Simulation summary

1T-MnSe2 [P-3m1] (+2.25% biaxial strain in the (0001) plane, other dimensions held) was studied in LDA, where its magnetization M equals 0.96 μ_B/atom. As measured, MnSe2 (P-3m1) has a saturation moment per atom of 1.3 μB (monolayer, film, approximate, MBE-grown on GaSe-seeded GaAs).
RbLuTe2 [No. 166] was studied in WC, where its harmonic mean of the directional hole effective masses equals 0.295 m₀.
Within HSE06, Ag2AsS3 [No. 44] (remark: doubtful: it relaxed to a cell whose proportions differ from the given one's by over 8%) is found to have a B0 of 49 GPa.
Within PBEsol, Ti3Mo4 [No. 160] is found to have a B0 of 198 GPa.
CdPb3Se2STe [Cm] was studied in PET-OMAD-S (machine-learned potential), where its average volume per atom equals 30.3 Å3/atom.
Within SevenNet-l3i5 (machine-learned potential), Pd2CoNi [No. 12] is found to have a lowest zone-centre optic mode frequency (negative when imaginary) of 99.12 cm^-1.
pyrite palladium diselenide (under an applied pressure of 8 GPa) was studied in PBEsol, where its average volume per atom equals 18.1 Å3/atom. In the lab, PdSe2 (Pbca) at ambient pressure shows a volume of 21.20 Å³/atom (diffraction).
Within HSE12s+SOC, Cs2Al2P2S [No. 12] ((001) in-plane biaxial strain of -2%) is found to have an average volume per atom of 27.2 Å3/atom.
Within rMS-RPBEl, KBaSeI [No. 123] is found to have an average volume per atom of 42.2 Å3/atom.
Within mBEEF, Zr2PtSi2 [No. 127] is found to have an E_f of -1.07 eV/atom.
Within r²SCAN, PbGeSeTe [No. 160] (remark: doubtful) is found to have an average lattice thermal conductivity at room temperature of 1.004 W/m-K, a lattice thermal conductivity parallel to c (300 K) of 0.626 W/m-K and an orientation-averaged phonon thermal conductivity at room temperature for isotopically pure material of 1.008 W/m-K.
Within MACE-MPA-0 (machine-learned potential), HfNbMo3 [No. 160] is found to have a lowest zone-centre optic mode frequency (negative when imaginary) of 152.7 cm^-1.
MgNi2In [P4/mmm] was studied in HSE03, where its calculated energy gap equals 0.00 eV.
beta-cristobalite-type germanium dioxide [No. 122] (+1.2% strain applied along the [001] axis) was studied in HSE06, where its calculated direct band gap equals 6.011 eV, its strain energy equals 0.280 meV per atom and its stress along the uniaxial loading direction (positive for tension) equals 0.480 GPa. Experiment gives unstrained GeO2 (rutile, P42/mnm) a band gap of 4.6 eV.
Sn2GeSi [No. 160] (+3% biaxial strain parallel to (0001), zero out-of-plane strain) was studied in r²SCAN, where its strain energy equals 20.88 meV per atom and its mean in-plane stress (negative in compression) equals 3.858 GPa.
Within PET-OMat-S (machine-learned potential), WZn7 [No. 225] is found to have an E_f of 0.05 eV/atom.
Within CHGNet 0.3.0 (machine-learned potential), La4AlGa3 [No. 8] ((001) in-plane biaxial strain of -1%) (remark: doubtful: it relaxed to a cell whose proportions differ from the given one's by over 8%; without LO-TO splitting) is found to have a highest Γ-point phonon frequency of 186 cm^-1.
Within PBEsol, W2MoC2Si [No. 8] is found to have a longitudinal wave velocity of the polycrystalline aggregate of 6.545 km s⁻¹, a S-wave velocity of the polycrystalline material of 3.683 km s⁻¹ and an elastic-constant Debye temperature TD of 536.2 K.
Within EV93, Al6P3As2Sb [No. 25] is found to have a conduction-band effective mass of 0.35 m₀.
Within HISS, TaNi6Sn [No. 123] ((110) in-plane biaxial strain of +2%) is found to have a calculated energy gap of 0.00 eV.
MgZn2SbAs [No. 12] was studied in r²SCAN (remark: doubtful: it includes the strain energy of another functional's geometry), where its ΔH_mix relative to MgZn2As2 (P-3m1) and MgZn2Sb2 (P-3m1) equals 27.19 meV per atom.
Within SevenNet-l3i5 (machine-learned potential), MgCdCu4O6 [No. 25] is found to have a lowest zone-centre optic mode frequency (negative when imaginary) of 71.76 cm^-1.
Within r²SCAN, InBiTa2O8 [No. 2] is found to have a mean nearest-neighbour (NN) distance of indium for a coordination number of 7 of 2.317 Å.
Within LDA, NaCuS [No. 194] is found to have an average volume per atom of 16.7 Å3/atom.